[LAK] cubic LaFeO3: heat of formation = -2.80 eV/atom [experiment: LaFeO3 (Pnma): formation enthalpy = -1351 kJ/mol (compiled experimental thermochemistry)]
[LDA] ZnSe in #136, (100) plane strained biaxially by -0.75%: effective mass of electrons = 0.10 mₑ [experiment: unstrained ZnSe (zincblende, F-43m): electron mass = 0.14 m_e]
[SevenNet-l3i5 (machine-learned potential)] Mg2Sc2O5 in P63/mmc, -1.5% uniaxial strain along [1-100]: mean atomic volume = 12.5 Å3/atom
[BLYP] NaZrPO5 in #15, (001) plane strained biaxially by +3.6%: computed energy gap = 4.06 eV
[PBEsol] K2CdSiS4 in #121: mean atomic volume = 27.4 Å3/atom
[r2SCAN] NiSi2P3 in #8: heat of formation = -0.27 eV/atom
[rigid-ion Morse (force field)] brookite (TiO2), uniaxially strained by +1.5% along [100]: mean atomic volume = 10.9 Å3/atom [experiment: unstrained TiO2 (Pbca): volume = 10.72 Å³/atom (diffraction)]
[r2SCAN] Ga3Al3Sb2PAs3 in #8, uniaxially strained by -3% along [100]: hole effective mass (harmonic mean over directions) = 0.188 mₑ, strain-induced change in total energy = 7.933 meV atom⁻¹, uniaxial stress (+ tensile, − compressive) = -3.410 GPa
[HSEsol] MnCrB4 in #191: density of states within about 0.4 eV of the Fermi energy = 0.181 states/eV per atom, DOS spin polarization near EF = 37.24 %, largest local magnetic moment (spin contribution) = 3.296 μ_B
[PBEsol] MgScTi4Co6 in #139: computed energy gap = 0.00 eV
[LDA] ScRuZn5 in #123, (001) plane strained biaxially by -1.2%: computed energy gap = 0.00 eV
[r2SCAN] PdAgZnAl in #215: ρ = 8.545 g/cm^3, avg. NN distance rNN = 2.626 Å, a = 6.200 Å